Simulation summary

When La2Al2TeSe3 (Pm) is calculated with vdW-DF2, the cell volume per atom is 29.2 Å³/atom. When K2MnCl4Br2 (I4/mmm) is calculated with HSE, the cell volume per atom is 28.3 Å³/atom. We ran LDA on CsRbK2ZnAs2 (R3m) and found that its cell volume per atom is 36.9 Å³/atom. When Pd6CuAu2Zn3 (Cmmm) is calculated with HSEsol, the cell volume per atom is 14.3 Å³/atom. We ran GGA-PBEsol on delafossite copper gallium oxide (at 5 GPa) and found that its cell volume per atom is 10.6 Å³/atom. When CuGaO2 (R-3m) at ambient pressure is measured, the volume is 11.32 Å³/atom (diffraction). We ran r²SCAN on ZnMg3 (P-6m2) and found that its cell volume per atom is 20.3 Å³/atom. When Ba2LaTaO6 (R-3) (-1.2% biaxial strain in the (10-10) plane) is calculated with GGA-PBEsol, the cell volume per atom is 15.7 Å³/atom. When Zr2TeSe (Imma) is calculated with r²SCAN, the cell volume per atom is 25.1 Å³/atom.